Computed values

When Cs2PdI5Br (Fmm2, no. 42) is calculated with HSE06, the calculated direct gap Eg^dir is 1.27 eV.
When RbTlIn2Te4 (I422, no. 97) is calculated with HSEsol, the calculated direct gap Eg^dir is 2.14 eV, the ρ_calc is 6.39 g/cc and the signed distance to the hull of all other phases (positive above) is 2 meV atom⁻¹.
We ran HSE06 on NiMnO(PO4) (C2/c) and found that its calculated direct gap Eg^dir is 2.39 eV and its ρ_calc is 4.35 g/cc.
We ran HSE06 on AgBiOSe (P4/nmm, no. 129) and found that its calculated direct gap Eg^dir is 1.53 eV.
We ran HSE06 on NiPt3S4 (P4_2/m, no. 84) and found that its calculated direct gap Eg^dir is 1.49 eV.
We ran r²SCAN on vacancy-ordered double perovskite Cs2PtBr6 (Fm-3m) and found that its calculated direct gap Eg^dir is 1.63 eV. Measurements on Cs2PtBr6 (Fm-3m) find an optical gap of 1.88 eV (powder).
We ran HSE06 on Rb2SnI4 (Cmce, no. 64) and found that its calculated direct gap Eg^dir is 1.52 eV.
We ran HSE06 on Cs3Au3SbP (R3m, no. 160) and found that its calculated direct gap Eg^dir is 1.83 eV.
When KCrSnO4 (Pm, no. 6) is calculated with r2SCAN+U, the calculated direct gap Eg^dir is 3.13 eV.
We ran r2SCAN+U on Fe5Ti2O10 (P1, no. 1) and found that its calculated direct gap Eg^dir is 1.16 eV.
When BaHfSe3 (R-3c) is calculated with r2SCAN+rVV10, the calculated direct gap Eg^dir is 1.08 eV.
We ran HSE06 on AgYSe2 (R-3m) and found that its calculated direct gap Eg^dir is 2.99 eV.
When ZnAlSbTe (Pmm2, no. 25) is calculated with HSE06, the calculated direct gap Eg^dir is 2.02 eV.
When TlRuF6 (R-3m, no. 166) is calculated with r²SCAN, the calculated direct gap Eg^dir is 1.73 eV.
We ran HSE06 on Cu2Mg5F12 (C2/m, no. 12) and found that its calculated direct gap Eg^dir is 3.20 eV.
We ran r²SCAN on CsLiCdTe2 (P4_2/mmc, no. 131) and found that its calculated direct gap Eg^dir is 1.99 eV.
We ran HSE06 on Ca2HfO4 (Pbam, no. 55) and found that its calculated direct gap Eg^dir is 5.47 eV.
We ran r2SCAN+U on KAgNi2F6 (Pmn21) and found that its calculated direct gap Eg^dir is 3.37 eV.
We ran HSE06 on Sr2PdO3 (Immm, no. 71) and found that its calculated direct gap Eg^dir is 2.29 eV.
When tetragonal Rb2KInF6 is calculated with HSE06, the calculated direct gap Eg^dir is 7.71 eV, the ρ_calc is 3.79 g/cc and the signed distance to the hull of all other phases (positive above) is -6 meV atom⁻¹.
We ran r2SCANh on Fe9NbO16 (P3m1, no. 156) and found that its calculated direct gap Eg^dir is 2.55 eV and its ρ_calc is 5.01 g/cc.
When Sr4Lu6O13 (C2/m) is calculated with r2SCANh, the calculated direct gap Eg^dir is 4.48 eV, the ρ_calc is 8.12 g/cc and the signed distance to the hull of all other phases (positive above) is 47 meV atom⁻¹.
We ran r2SCAN+U on Cs2MnF5 (P4/mmm, no. 123) and found that its calculated direct gap Eg^dir is 2.40 eV.
We ran HSE06 on Li3YBr6 (C2/c) and found that its calculated direct gap Eg^dir is 5.38 eV.